* Ni2V3 [I4/mmm], ε_[001] = +1%, uniaxial: r2SCAN cell parameter a 2.494 Å, lattice constant c 19.26 Å, calculated density 7.493 g/cm3, average distance from each atom to its closest neighbor 2.494 Å, minimum first-shell distance around Ni 2.494 Å, longest Ni bond length in the first coordination shell 2.593 Å
* GaInCs2Se4 [C2]: r2SCAN+SOC energy of mixing ΔE_mix (reference states: CsInSe2 and CsGaSe2, both in space group C2/c) 4.758 meV per atom
* ordered W0.25Mo0.75Se2 [P-6m2]: GFN1-xTB (tight binding) (remark: doubtful: it relaxed to a cell whose proportions differ from the given one's by over 8%) lowest ω_opt(Γ) (< 0 if imaginary) 11.23 1/cm
* Pt3Ru6NbTa2 [C2/m], at 8 gigapascals: PBEsol lowest ω_opt(Γ) (< 0 if imaginary) 101.7 1/cm
* ZrNa2K2S3Se [Cm]: r2SCAN static refractive index n(0) averaged over directions 1.693
* ZrHf2Mg2 [I4/mmm]: r2SCAN+SOC formation enthalpy 0.03 eV atom⁻¹
* beta-cristobalite SiO2 [I-42d], ε_[100] = +3%, uniaxial: Tersoff (force field) V/N 16.2 A^3/atom [experimental value: unstrained SiO2 (P3121): volume 12.58 Å³/atom (diffraction)]
* Pt2HfSc2 [P-3m1]: PET-MAD-S 1.6 (machine-learned potential) bulk modulus 126 GPa
* Ga2InP2Sb [Imm2], ε_[010] = -2.25%, uniaxial: MS2 V/N 24.1 A^3/atom
* RbClF2 [R-3m]: PBEsol static εr 6.1
* NbO [R-3m], at the lattice parameters of VO: PBEsol+DMFT largest screened d-shell local moment in the paramagnetic phase 0.040 Bohr magnetons, maximum equal-time d-shell moment 1.505 Bohr magnetons, m*/m_band 1.093
* Mg3Sc [P63/mmc]: r2SCAN ρ(300 K) 20.1 μΩ·cm